First-principles data

Ni5Al3 (No. 65) (under biaxial strain of -1% in the (100) plane) was studied in HSE06, where its wavenumber of the lowest-lying optical phonon at the Brillouin zone centre (negative if imaginary) equals 129.3 cm^-1.
Within r2SCAN+SOC, Y2In2GaN5 (No. 166) is found to have a calculated band gap E_g of 1.7 eV.
Ca2AgCd (No. 123) was studied in HSE06, where its calculated band gap E_g equals 0.0 eV.
Zr2VW (No. 166) was studied in r2SCAN, where its density of electronic states g(E) within roughly 0.4 eV on either side of the Fermi level equals 1.188 states/eV per atom, its Voigt–Reuss–Hill shear modulus equals 40.88 GPa, its isotropic Young's modulus in the Voigt–Reuss–Hill (VRH) scheme equals 111.6 GPa, its elastic stiffness constant C11 equals 198.2 GPa, its elastic stiffness constant C12 equals 112.6 GPa and its elastic stiffness constant C13 equals 107.8 GPa.
K2Te5 (No. 12) was studied in r2SCAN, where its formation enthalpy equals -0.6 eV atom⁻¹.
Within r2SCAN, ZnWO4 (No. 88) (remark: without LO-TO splitting) is found to have a maximum zone-center phonon frequency (no LO-TO splitting) of 900 cm^-1. Experiment gives ZnWO4 (P2/c) a highest zone-centre phonon of 906.9 cm⁻¹ (Raman scattering).
Within r2SCAN, SrCaO2 (I41/amd) is found to have a calculated band gap E_g of 4.0 eV.
Within PET-OMat-S (machine-learned potential), SrMg6Ga2 (No. 123) is found to have an elastic stiffness constant C44 of 27.95 GPa, a Poisson's ratio (Voigt–Reuss–Hill average) of 0.262, a polycrystalline longitudinal elastic wave velocity v_l of 4.757 km/s, a transverse sound velocity v_t of the polycrystalline aggregate of 2.700 km/s and a Debye temperature (elastic) of 310.6 K.
InAsO4 (Cmmm) was studied in MACE-MPA-0 (machine-learned potential), where its average volume per atom equals 12 A^3/atom.
Within PBEsol, V2ZrN (No. 65) is found to have a wavenumber of the lowest-lying optical phonon at the Brillouin zone centre (negative if imaginary) of 164.8 cm^-1.
Within OFR2, LaRhTe (No. 216) is found to have an electron effective mass of 0.37 m_0.
LuB2C2 (No. 140) was studied in PBEsol, where its wavenumber of the lowest-lying optical phonon at the Brillouin zone centre (negative if imaginary) equals 109.1 cm^-1, its phonon resistivity ρ_ph perpendicular to c at T = 300 K equals 14.54 μΩ·cm, its phonon-induced electrical resistivity in the c direction at 300 K equals 15.58 μΩ·cm, its λ_ep equals 0.540 and its conduction-electron mean free path at 300 K equals 9.447 nm.
LaAg2Al2 (No. 139) (under biaxial strain of +1.5% in the (110) plane) was studied in HSE06, where its calculated band gap E_g equals 0.0 eV.
Within vdW-DF-cx, Cd2YSbO6 (No. 146) is found to have a reciprocal of the direction-averaged inverse hole effective mass of 3.160 m_0.
YCuSnSe2S (No. 9) was studied in SevenNet-l3i5 (machine-learned potential), where its transverse sound velocity v_t of the polycrystalline aggregate equals 1.707 km/s and its Debye temperature (elastic) equals 196.7 K.
Within r2SCAN, Sr2ScTaO6 (No. 87) (remark: without LO-TO splitting) is found to have a maximum zone-center phonon frequency (no LO-TO splitting) of 841 cm^-1.